First-principles data

Q: What does r2SCAN give for CaAg2S2 in P-3m1?
A: The volume is 21 Å³/atom.

Q: What does TASK give for Cs2GeCl2I2 in I4/mmm (on the lattice of Cs2SnCl2I2)?
A: The calculated band gap is 2.4 eV.

Q: What does r2SCAN give for Ti3VCN3 in Pmm2?
A: The lattice constant a is 2.979 Å, the lattice constant b is 4.216 Å, the lattice constant c is 5.981 Å, the density is 5.495 g/cm³ and the mean distance to the nearest neighbour is 2.084 Å.

Q: What does PBEsol give for RuW<sub>2</sub>AlN<sub>4</sub> in No. 156?
A: The elastic constant C33 is 565.1 GPa, the elastic constant C44 is 67.21 GPa, the Poisson's ratio (Hill average) is 0.385, the longitudinal speed of sound in a polycrystal is 5.894 km/s, the transverse speed of sound in a polycrystal is 2.546 km/s and the elastic Debye temperature is 382.4 K.

Task: estimate the HSE06 result for SrMgPdGe<sub>2</sub> in No. 119 (remark: without LO-TO splitting).
Answer: highest zone-center phonon frequency 280 cm-1

Task: estimate the HSE06 result for TaPd<sub>2</sub>Cu in No. 139.
Answer: calculated band gap 0.0 eV

Task: estimate the PBEsol result for Lu2AlInO6 in P21/c.
Answer: shear modulus (Hill average) 80.60 GPa, Young's modulus (Hill average) 211.3 GPa, Poisson's ratio (Hill average) 0.311, longitudinal speed of sound in a polycrystal 5.796 km/s and transverse speed of sound in a polycrystal 3.037 km/s

Task: estimate the PBEsol result for Sc10CuAu in I4/mmm (remark: without LO-TO splitting).
Answer: highest zone-center phonon frequency 216 cm-1

Task: estimate the HSE06 result for rhombohedral LaCoO<sub>3</sub>.
Answer: calculated band gap 2.6 eV
When it is measured, the band gap is 0.6 eV (rhombohedral distorted perovskite).

Task: estimate the r²SCAN50 result for H<sub>3</sub>S<sub>2</sub> in No. 1.
Answer: calculated smallest direct gap 8.025 eV

Q: What does optB88-vdW give for CaRh<sub>3</sub>GaGe in No. 187 (remark: doubtful)?
A: The density of states within about 0.2 eV of the Fermi level is 0.573 states/eV per atom.

Task: estimate the PBEsol result for SrMgPd<sub>2</sub>Ga in No. 119 (remark: without LO-TO splitting).
Answer: highest zone-center phonon frequency 267 cm-1

Task: estimate the GW (G0W0@HSE06) result for ordered Ga<sub>0.25</sub>Al<sub>0.75</sub>N in No. 38 (+2% uniaxial strain along [100], other dimensions held).
Answer: calculated smallest direct gap 4.892 eV
In experiments on Ga0.25Al0.75N (alloy, wurtzite, P63mc), the band gap is 5.25 eV (film, 300 K, deep-UV photoluminescence).

Task: estimate the HSE06 result for TaTiMoRh in No. 99.
Answer: density of states within about 0.2 eV of the Fermi level 0.303 states/eV per atom and mean Fermi velocity 3.307 10⁵ m/s

Q: What does optPBE-vdW give for Ta2Co3Ru3 in Fmmm?
A: The density of states within about 0.4 eV of the Fermi level is 1.139 states/eV per atom, the shear modulus (Hill average) is 119.9 GPa, the Young's modulus (Hill average) is 311.1 GPa, the energy of mixing from TaCo3 and TaRu3 in the Pm-3m structure is 21.55 meV/atom, the Poisson's ratio (Hill average) is 0.297 and the longitudinal speed of sound in a polycrystal is 5.686 km/s.

Task: estimate the r2SCAN result for Rb<sub>2</sub>Na<sub>2</sub>MgZn<sub>3</sub>As<sub>4</sub> in No. 42 (remark: doubtful).
Answer: hole mass (harmonic mean over directions) 0.473 m_e